monoclinic In$_3$Ga$_3$AsSb$_5$ (Cm) by DFT-PBE -> V/N 32.0 Å³/atom
Mn3SnC (Pm-3m) by DFT-PBE -> density of states within about 0.2 eV of the Fermi energy 0.742 states/eV per atom, near-E$_F$ spin polarization -38.73 %, largest atomic spin magnetic moment 1.020 μ_B [lab value: ordered moment = 2.3 μB (for Mn, give or take 0.1, the larger of two different Mn moments, at 6 K, by neutron diffraction, on a powder)]
trigonal sodium titanium chromium fluoride (Na$_6$TiCr$_2$F$_{18}$) (P321) by DFT (r2SCAN) -> net magnetization 0.15 μB/atom
orthorhombic CSi$_2$O$_6$ (C222) by DFT-PBE (remark: without LO-TO splitting) -> top zone-centre optical mode 1238 cm⁻¹
orthorhombic Co-Pt compound CoPt (Pmma) by EAM (force field) -> K$_0$ 225 GPa
SiGe7 (P3m1) by DFT (r2SCAN) (remark: without LO-TO splitting) -> top zone-centre optical mode 402 cm⁻¹
orthorhombic YAgSTe (Pmm2), -1% equibiaxial strain in (001) by DFT-PBEsol -> V/N 24.2 Å³/atom
rhombohedral perovskite BiAlO$_3$ by DFT (LDA) (remark: doubtful) -> reciprocal of the direction-averaged inverse hole effective mass 2.073 m0